r²SCAN+U+rVV10 predicts that F3Fe in No. 227 has a largest atomic moment of 4.09 μB, a magnetisation of 0.00 T and a lead of parallel spins over the best other order of -85 meV per magnetic atom. Experimentally, it has an ordered moment of 3.32 μB (for Fe, by neutron scattering). Experimentally, F3Fe (R-3c) has a saturation magnetisation of 0.004 T (300 K, weak ferromagnetic moment).

r2SCAN meta-GGA predicts that CrPt2Rh in No. 152 has a largest atomic moment of 2.90 μB, a magnetisation of 0.49 T, a size of the spin polarisation at Fermi level of 39 % and a lead of parallel spins over the best other order of 10 meV per magnetic atom.

r²SCAN+rVV10 predicts that FeBrCl in P63mc has a largest atomic moment of 3.51 μB and a magnetisation of 0.00 T.

r²SCAN+rVV10 predicts that Mn3Na2S4 in No. 8 has a largest atomic moment of 4.00 μB and a magnetisation of 0.31 T.

r2SCAN meta-GGA predicts that Ag2CuZrF8 in P-1 has a largest atomic moment of 0.74 μB, a magnetisation of 0.00 T and a lead of parallel spins over the best other order of -0.7 meV per magnetic atom.

r²SCAN+U+rVV10 predicts that cubic spinel CaFe2O4 has a largest atomic moment of 4.02 μB, a magnetisation of 0.00 T and a lead of parallel spins over the best other order of -18 meV per magnetic atom. Measurements on CaFe2O4 (Pnma) find an ordered moment of 4 μB (for Fe, 4.2 K).

r²SCAN+U gives Ba2CoMnO6 in No. 12 a largest atomic moment of 2.55 μB, a magnetisation of 0.00 T and a lead of parallel spins over the best other order of -19 meV per magnetic atom.

r²SCAN+U predicts that Cl2CrRb in No. 123 has a largest atomic moment of 3.75 μB, a magnetisation of 0.00 T and a lead of parallel spins over the best other order of -83 meV per magnetic atom.